First-principles data

formula  space group  case  method  result  expt.
InO  I4/mmm  -  r2SCAN+rVV10  total magnetic moment per atom 0.00 μ_B/atom  -
SnLu$_7$Li$_4$K$_3$O$_{16}$  R3m  (11-20) face  r2SCAN  surface energy γ 1.07 J m-2  -
PtCoNaO$_4$  Pnma  -  HSE06  highest zone-centre vibrational wavenumber from HSE06, excluding the LO shift 740 1/cm; HSE06 integrated intensity of the strongest infrared band 752 km/mol per formula unit; HSE06 total integrated infrared absorption intensity per unit volume 43.27 km/mol per Å³; fraction of the total IR intensity in the strongest line (HSE06) 25 %; HSE06 frequency of the most intense IR mode 632 1/cm  -
TaAsSe  Immm  -  r2SCAN+rVV10  modulus of rigidity (G) 64 GPa; Young's modulus 164 GPa  -
K$_6$O$_2$Br$_4$  R-3c  element: O  the Bethe-Salpeter equation for an X-ray absorption spectrum (on r2SCAN's bands)  X-ray absorption cross section at the first maximum of the oxygen K edge from the Bethe–Salpeter equation 5.08 Mb  -
Bi$_3$Ba$_7$O$_2$  I4/mmm  -  r2SCAN+rVV10  E$_{form}$ -1.73 eV/atom  -
Zr3Al2SiN  Fd-3m  (331) surface  r2SCAN  surface energy γ 1.69 J m-2  -
FeCa$_8$Ge  P4/nmm  -  r2SCAN  calculated density 2.05 g/cc; decomposition energy (negative if stable) 110 meV per atom; cohesion energy 2.63 eV/atom; N(E$_F$) 0.52 per eV per atom  -
BeS$_2$  Pa-3  -  r2SCAN  modulus of rigidity (G) 65 GPa; Young's modulus 158 GPa  -
Fe$_3$O$_5$  Ima2  -  r2SCAN  calculated density 4.19 g/cc; decomposition energy (negative if stable) 136 meV per atom; cohesion energy 4.98 eV/atom; N(E$_F$) 0.15 per eV per atom  -
La$_2$Sr$_3$O$_5$  I4/mmm  -  r2SCAN  transparency bandwidth above the lowest plasmon energy 0.68 eV; energy width of the hyperbolic regime 0.41 eV; C*$_{ab}$ 55; perceptual lightness L* 58; a* (CIE 1976 L*a*b*) 20; yellowness (b*) 51  -
Hf$_3$ScC$_4$  Pm-3m  -  G0W0@r2SCAN  G0W0 electron lifetime at 2 eV 17.3 fs; G0W0 electron inelastic scattering length at 2 eV 17.0 nm; G0W0 electron inelastic scattering length at 5 eV 3.3 nm; G0W0 quasiparticle lifetime of holes 2 eV below the Fermi level 5.3 fs; inelastic mean free path (IMFP) of 2 eV holes from G₀W₀ 1.5 nm  -
Ag$_5$Mg$_5$Sb  P3m1  -  r2SCAN+rVV10  E$_{form}$ -0.17 eV/atom  -
TaC  P6$_3$/mmc  -  r2SCAN  mean atomic volume 11.2 A^3/atom  TaC (Fm-3m): volume = 11.04 Å³/atom (diffraction)
Cu$_3$SeS$_2$  Cmc2$_1$  -  r2SCAN  E$_{form}$ -0.24 eV/atom  -
LiNbO3-type TiNiO$_3$  -  -  r2SCAN+U  mean atomic volume 10.1 A^3/atom  TiNiO3 (R-3): volume = 10.08 Å³/atom (diffraction)
Ru$_7$B$_3$  P6$_3$mc  -  r2SCAN, Reuss's bound at 300 K  r2SCAN Reuss-averaged bulk modulus at 300 K 302.3 GPa  -
half-Heusler CoTiSb  F-43m  -  AMSET without the carriers' screening of phonons (r2SCAN's bands fitted to HSE06's, with spin-orbit coupling)  relative contribution of polar optical phonons to hole scattering in the pure crystal at 300 K 74 %; AMSET peak σS² along the most favorable axis divided by σS² along the least favorable axis at equal p-type doping and 300 K 1.0; (S²σ)_max for hole doping along the highest-PF axis (AMSET, T = 300 K) 32.7 μW/(cm K²); hole conductivity σ$_p$ from AMSET (10¹⁹ holes/cm³, 300 K) 51 S/cm; μ$_p$ from AMSET at 300 K and 10¹⁹ holes/cm³ 32 cm2/V·s  -
Fe$_2$Be$_2$GeSiO$_8$  R3  -  r2SCAN+U  mean atomic volume 11.1 A^3/atom  -
Ta2WRe  Fm-3m  -  r2SCAN  rms Fermi velocity 8.57 10⁵ m/s  -
Sr$_2$Te$_5$Cl$_2$  P-4m2  -  r2SCAN  lowest principal plasma energy 0.08 eV; second-highest principal plasma energy divided by the highest 1; solar absorptance α$_s$ (flat surface) 32 %; visible light transmission (VLT) at 10 nm film thickness 74 %; plasmonic figure of merit −ε′/ε″ at 633 nm 1.65; reflectance at 633 nm 71 %  -
Ni$_3$Ca$_2$O$_8$  C2/m  temperature: 600, bands: hse06, carriers: holes, doping: 19  perturbation theory (r2SCAN+U)  electronic relative permittivity ε$_{el}$ provided to AMSET 6.8  -
Ga$_2$Zn$_2$La  I4/mmm  -  r2SCAN  total magnetic moment per atom 0.00 μ_B/atom  -
SnGaBaH  R3m  -  r2SCAN  calculated density 5.37 g/cc; decomposition energy (negative if stable) 72 meV per atom; cohesion energy 3.17 eV/atom  -
γ-GeTe  Pnma  -  r2SCAN+rVV10  mean atomic volume 26.8 A^3/atom  GeTe (Fm-3m): volume = 27.16 Å³/atom (diffraction)
NbTe2  P63/mmc  -  r2SCAN+D4  calculated density 6.86 g/cc; decomposition energy (negative if stable) -51 meV per atom; N(E$_F$) 0.38 per eV per atom  NbTe2 (hexagonal): density = 7.62 g/cm³
Mn2Fe3Co4  I4/mmm  -  r2SCAN  computed bandgap energy 0.00 eV  -
HfS  I4$_1$md  -  r2SCAN  mean atomic volume 17.1 A^3/atom  -
chalcopyrite CdGeAs$_2$  I-42d  -  Meep, on r2SCAN+rVV10 with the gap of HSE06  wire-grid polarisation extinction ratio for 365 nm light 27.5 dB; WGP transmittance at 365 nm 66 %  -
ZnLiGe  F-43m  -  PBEsol  modulus of rigidity (G) 21 GPa; Young's modulus 56 GPa  -
RuP$_4$  C2/c  (1 0 -3) face  r2SCAN  surface energy γ 1.32 J m-2  -
CuAs2  Pca21  temperature: 300  r2SCAN  r2SCAN Boltzmann-transport lattice thermal conductivity κ$_l$ along the best-conducting direction at 300 K 2.26 W/(m·K); isotopically pure average lattice thermal conductivity at 300 K (r2SCAN, BTE) 1.96 W/(m·K); four-phonon scattering rate of heat-carrying phonons normalized to their total rate at 300 K (Boltzmann equation, r2SCAN functional) 11.8 %; mean free path above which phonons carry half of the heat at 300 K (Boltzmann transport, r²SCAN) 40.8 nm; κ$_L$ along a at 300 K (BTE, r2SCAN) 2.19 W/(m·K); κ$_{lat}$,b (300 K, BTE, r2SCAN) 2.26 W/(m·K)  -